Calculated properties

| compound | space group | case | functional | result | experiment |
|---|---|---|---|---|---|
| H4Mg3Se5 | P-3m1, #164 | at 6 GPa | PBE+D3(BJ) | lattice parameter a 3.912 Å; c 14.10 Å; calculated density 4.194 g/cc; average nearest-neighbour interatomic distance 1.861 Å; smallest first-neighbour distance of magnesium 2.593 Å; largest Mg–ligand distance in the first coordination shell 2.717 Å | - |
| ordered Zr0.25Hf0.75Si | Pm, #6 | - | PBE | lattice parameter a 5.270 Å; b-axis length 3.799 Å; c 6.937 Å; calculated density 8.836 g/cc; average nearest-neighbour interatomic distance 2.599 Å; ∠(a, c) of the conventional cell 90.07 deg | - |
| Si4TaW | C2/m, #12 | -1.5% uniaxial strain along [100] | PBE | lattice parameter a 8.526 Å; b-axis length 3.271 Å; c 6.517 Å; calculated density 9.385 g/cc; average nearest-neighbour interatomic distance 2.638 Å; smallest first-neighbour distance of silicon 2.636 Å | - |
| half-Heusler HfNiSn | F-43m | - | PBEsol | lattice parameter a 6.040 Å; calculated density 10.73 g/cc; average nearest-neighbour interatomic distance 2.615 Å | a = 6.08 Å (half-Heusler, synchrotron powder XRD), density = 10.5 g/cm³ (AgAsMg type, powder, X-ray density) |
| SrPbRu2O6 | Amm2 | - | PBEsol | lattice parameter a 7.398 Å; b-axis length 3.217 Å; c 10.08 Å; calculated density 8.207 g/cc; average nearest-neighbour interatomic distance 2.088 Å; smallest first-neighbour distance of ruthenium 1.931 Å | - |
| BaMnPSb | I4/mmm, #139 | - | PBEsol | lattice parameter a 4.159 Å; c 23.02 Å; calculated density 5.755 g/cc; average nearest-neighbour interatomic distance 2.782 Å | - |
| AgCuNi4Sn2 | R-3m, #166 | +1.6% biaxial strain in the (0001) plane | PBE | lattice parameter a 4.370 Å; c 20.98 Å; calculated density 9.240 g/cc; average nearest-neighbour interatomic distance 2.560 Å; smallest first-neighbour distance of tin 2.559 Å; largest Sn–ligand distance in the first coordination shell 3.071 Å | - |
| O8Si3Ti | R-3m, #166 | - | PBEsol | lattice parameter a 5.381 Å; c 53.89 Å; calculated density 1.918 g/cc; average nearest-neighbour interatomic distance 1.630 Å; smallest first-neighbour distance of silicon 1.607 Å; largest Si–ligand distance in the first coordination shell 1.633 Å | - |
| ordered W0.5Mo0.5S2 | P-6m2, #187 | at 2 GPa | PBE+D3(BJ) | lattice parameter a 3.134 Å; c 11.83 Å; calculated density 6.732 g/cc; average nearest-neighbour interatomic distance 2.397 Å; smallest first-neighbour distance of tungsten 2.401 Å; largest W–ligand distance in the first coordination shell 2.401 Å | - |
| Al2GaInO6 | R3, #146 | - | PBEsol | lattice parameter a 5.006 Å; c 13.55 Å; calculated density 5.667 g/cc; average nearest-neighbour interatomic distance 1.913 Å; smallest first-neighbour distance of gallium 1.933 Å; largest Ga–ligand distance in the first coordination shell 2.129 Å | - |
| ordered Sb2Se1.5Te1.5 | Pmn21, #31 | +0.5% biaxial strain in the (010) plane | PBE+D3(BJ) | lattice parameter a 4.134 Å; b-axis length 12.05 Å; c 11.64 Å; calculated density 6.341 g/cc; average nearest-neighbour interatomic distance 2.787 Å; smallest first-neighbour distance of antimony 2.640 Å | - |
| Br2MnN2V | P-6m2, #187 | +1.5% biaxial strain in the (0001) plane | rev-vdW-DF2 | lattice parameter a 3.365 Å; c 10.71 Å; calculated density 4.644 g/cc; average nearest-neighbour interatomic distance 2.131 Å; smallest first-neighbour distance of bromine 2.615 Å; largest Br–ligand distance in the first coordination shell 2.615 Å | - |
| ordered PtGe0.25Si0.75 | Pm, #6 | - | PBEsol | lattice parameter a 5.629 Å; b-axis length 3.623 Å; c 5.972 Å; calculated density 12.78 g/cc; average nearest-neighbour interatomic distance 2.429 Å; ∠(a, c) of the conventional cell 90.18 deg | - |
| paraelectric PS3Sn | - | -0.75% biaxial strain in the (001) plane | PBE | lattice parameter a 6.576 Å; b-axis length 7.647 Å; c 11.49 Å; calculated density 3.387 g/cc; average nearest-neighbour interatomic distance 2.186 Å; smallest first-neighbour distance of sulfur 2.030 Å | unstrained PS3Sn (monoclinic, first modification): density = 3.54 g/cm³ |
| AlBiLaO6Sc | R3, #146 | - | LDA | lattice parameter a 5.486 Å; c 13.50 Å; calculated density 7.301 g/cc; average nearest-neighbour interatomic distance 2.011 Å | - |
| In3SSe2 | Cm, #8 | +2% biaxial strain in the (100) plane | PBE+D3(BJ) | lattice parameter a 20.02 Å; b-axis length 4.067 Å; c 9.609 Å; calculated density 5.084 g/cc; average nearest-neighbour interatomic distance 2.606 Å; smallest first-neighbour distance of indium 2.542 Å | - |
| PtS8Sn3 | R-3m, #166 | - | PBEsol | lattice parameter a 7.307 Å; c 17.54 Å; calculated density 4.961 g/cc; average nearest-neighbour interatomic distance 2.462 Å; smallest first-neighbour distance of platinum 2.383 Å; largest Pt–ligand distance in the first coordination shell 2.383 Å | - |
| trigonal tellurium | - | - | PBEsol | lattice parameter a 4.319 Å; c 5.954 Å; calculated density 6.608 g/cc; average nearest-neighbour interatomic distance 2.911 Å; smallest first-neighbour distance of tellurium 2.911 Å; largest Te–ligand distance in the first coordination shell 2.911 Å | a = 4.457, c = 5.929 Å (trigonal, 300 K), density = 6.2 g/cm³ (A8, 293 K) |
| ScInSi2O7 | C2 | -1% biaxial strain in the (010) plane | PBEsol | lattice parameter a 6.505 Å; b-axis length 8.681 Å; c 4.670 Å; calculated density 4.234 g/cc; average nearest-neighbour interatomic distance 1.717 Å; smallest first-neighbour distance of silicon 1.615 Å | - |
| LaNaO6Ru2 | I-42m, #121 | -0.8% biaxial strain in the (001) plane | PBE | lattice parameter a 5.429 Å; c 8.026 Å; calculated density 6.459 g/cc; average nearest-neighbour interatomic distance 2.082 Å; smallest first-neighbour distance of oxygen 1.977 Å; largest O–ligand distance in the first coordination shell 2.007 Å | - |
| Al12MoNbTi2 | Pmmm, #47 | -0.5% biaxial strain in the (100) plane | PBEsol | lattice parameter a 3.815 Å; b-axis length 7.564 Å; c 8.470 Å; calculated density 4.133 g/cc; average nearest-neighbour interatomic distance 2.682 Å; smallest first-neighbour distance of titanium 2.680 Å | - |
| Ni5Al3 | Cmmm | -3% biaxial strain in the (001) plane | PBEsol | lattice parameter a 6.383 Å; b-axis length 7.167 Å; c 3.827 Å; calculated density 7.101 g/cc; average nearest-neighbour interatomic distance 2.383 Å; smallest first-neighbour distance of nickel 2.368 Å | unstrained Ni5Al3 (Cmmm): density = 6.7 g/cm³ |
| TlCu4Se3 | P4/mmm | -3% uniaxial strain along [001] | PBEsol | lattice parameter a 3.883 Å; c 9.797 Å; calculated density 7.816 g/cc; average nearest-neighbour interatomic distance 2.533 Å; smallest first-neighbour distance of thallium 3.331 Å; largest Tl–ligand distance in the first coordination shell 3.331 Å | unstrained TlCu4Se3 (P4/mmm): a = 3.976 Å (300 K, powder X-ray diffraction) |
| Ni3Sn2 | Pnma, #62 | +1% biaxial strain in the (001) plane | PBEsol | lattice parameter a 7.131 Å; b-axis length 5.199 Å; c 8.000 Å; calculated density 9.262 g/cc; average nearest-neighbour interatomic distance 2.519 Å; smallest first-neighbour distance of nickel 2.483 Å | Ni3Sn2 (Pnma): a = 7.121, b = 5.193, c = 8.145 Å (powder XRD, on the paper's own axes) |